At the r²SCAN+rVV10 level, C10H17O2PS [C2] shows an energy above the ground-state hull of 137 meV/atom, a crystal binding energy relative to isolated atoms of 4.41 eV/atom and a crystallographic density D_x of 1.39 g/cm3. At the r2SCAN level, Mg2Ru5GaP2 [P4/mbm] shows a wavelength of the dip in reflectivity of 430 nm and a reflectance at the dip of 36 %. At the r2SCAN level, Al2O3 [P21/c] shows an average volume per atom of 9.5 A^3/atom. As measured, Al2O3 (R-3c) has a volume of 8.53 Å³/atom (diffraction). According to r²SCAN+U, CuMgGe2O6 [C2/c] has an occupation n_2p per O atom of 5.1 and an O 2p-band center vs. VBM (occupied states) of -3.34 eV.